According to r2SCAN, K3LiPb3O8 (space group R-3m) has a cell volume per atom of 16 Å3/atom.

At the r2SCAN+rVV10 level, Hg2SBrCl (space group C2/m) shows a cell volume per atom of 28 Å3/atom.

According to r2SCAN+U, LiCr2AsO6 (space group R3) has a cell volume per atom of 10 Å3/atom.

At the r2SCAN level, Y2Au4Al (space group R-3m) shows a cell volume per atom of 21 Å3/atom.

At the r2SCAN level, Y3RuZn (space group Fmmm) shows a cell volume per atom of 24 Å3/atom.

At the r2SCAN level, RbFeUS$_{3}$ (space group Cmcm, no. 63) shows a cell volume per atom of 25 Å3/atom.

According to r2SCAN, Ca$_{2}$TaPt$_{3}$Ge$_{4}$ (space group P-4m2, no. 115) has a cell volume per atom of 19 Å3/atom.

At the r2SCAN level, Sc$_{2}$Ag$_{4}$Zn$_{3}$ (space group Fmmm, no. 69) shows a cell volume per atom of 17 Å3/atom.

At the r2SCAN level, LiSiSe$_{2}$ (space group P-1, no. 2) shows a cell volume per atom of 23 Å3/atom.

According to r2SCAN, LaSc2Ag2 (space group P4/mbm) has a cell volume per atom of 23 Å3/atom.

At the r2SCAN+rVV10 level, Bi$_{3}$SbTe$_{2}$ (space group C2/c, no. 15) shows a cell volume per atom of 33 Å3/atom.

In experiments on Sb4O4(SO4)(OH)2 (Pca21), the volume is 14.23 Å³/atom (diffraction). At the r2SCAN level, klebelsbergite (Sb$_{4}$O$_{4}$(SO$_{4}$)(OH)$_{2}$) shows a cell volume per atom of 14 Å3/atom.